Calculated properties

compound & space group & functional & B_0 [GPa] & experiment \\
\hline
Ba2CuO3 & No. 71 & r²SCAN+U & 91 & - \\
InSnI3 & No. 62 & r²SCAN+rVV10 & 19 & - \\
ZnGa2GeN4 & No. 36 & DFT (r2SCAN) & 192 & - \\
VBe2C2 & P-3m1 & DFT (r2SCAN) & 239 & - \\
HfZrO & No. 14 & DFT (r2SCAN) & 177 & - \\
TiMnCo4Zn2 & P4/mmm & DFT-PBEsol & 208 & - \\
Li2TeO3 & P-1 & r²SCAN+D4 & 25 & - \\
LaSn3 (lanthanum tristannide) & No. 166 & DFT (LDA) & 65 & LaSn3 (Pm-3m): bulk modulus = 51.5 GPa (295 K, from elastic constants of the neutron phonon dispersion) \\